First-principles data

formula	symmetry	case	method	result	observed
Cu2La	P6/mmm	+2.4% uniaxial strain parallel to [0001]	PBEsol	lattice constant a 4.246 Å; lattice constant c 3.840 Å; density 7.368 g/cm³; mean distance to the nearest neighbour 2.672 Å; shortest distance from Cu to its first shell of neighbours 2.451 Å; longest distance from Cu to its first shell of neighbours 2.451 Å	unstrained Cu2La (P6/mmm): a = 4.345, c = 3.819 Å (diffraction)
HfNbC2	P4/mmm	-	PBEsol	lattice constant a 3.201 Å; lattice constant c 4.516 Å; density 10.60 g/cm³; mean distance to the nearest neighbour 2.258 Å	-
MoRu3	P-6m2	-	PBEsol	lattice constant a 2.714 Å; lattice constant c 8.667 Å; density 11.99 g/cm³; mean distance to the nearest neighbour 2.654 Å	-
cubic K3Sb	Fm-3m	-	PBEsol	lattice constant a 8.398 Å; density 2.680 g/cm³; mean distance to the nearest neighbour 3.637 Å	a = 8.493 Å (powder), density 2.59 g/cm³ (cubic, X-ray density)
rock-salt LaS	Fm-3m	-	PBEsol	lattice constant a 5.806 Å; density 5.803 g/cm³; mean distance to the nearest neighbour 2.903 Å	a = 5.854 Å, density 5.75 g/cm³ (cubic)
nickeline (NiAs)	P63/mmc	+1% biaxial strain in the (11-20) plane	PBEsol	lattice constant a 3.616 Å; lattice constant c 4.991 Å; density 7.941 g/cm³; mean distance to the nearest neighbour 2.421 Å; shortest distance from Ni to its first shell of neighbours 2.421 Å; longest distance from Ni to its first shell of neighbours 2.495 Å	unstrained NiAs (NiAs type (B8), P63/mmc): a = 3.62, c = 5.05 Å; unstrained NiAs (nickeline, P63/mmc): density 7.78 g/cm³ (specific gravity)
B2 ScAl	Pm-3m	-	PBEsol	lattice constant a 3.345 Å; density 3.193 g/cm³; mean distance to the nearest neighbour 2.896 Å	a = 3.45 Å (CsCl type, 298 K)
half-Heusler SnAuSc	-	-	r²SCAN	lattice constant a 6.470 Å; density 8.846 g/cm³; mean distance to the nearest neighbour 2.801 Å	a = 6.419 Å (diffraction)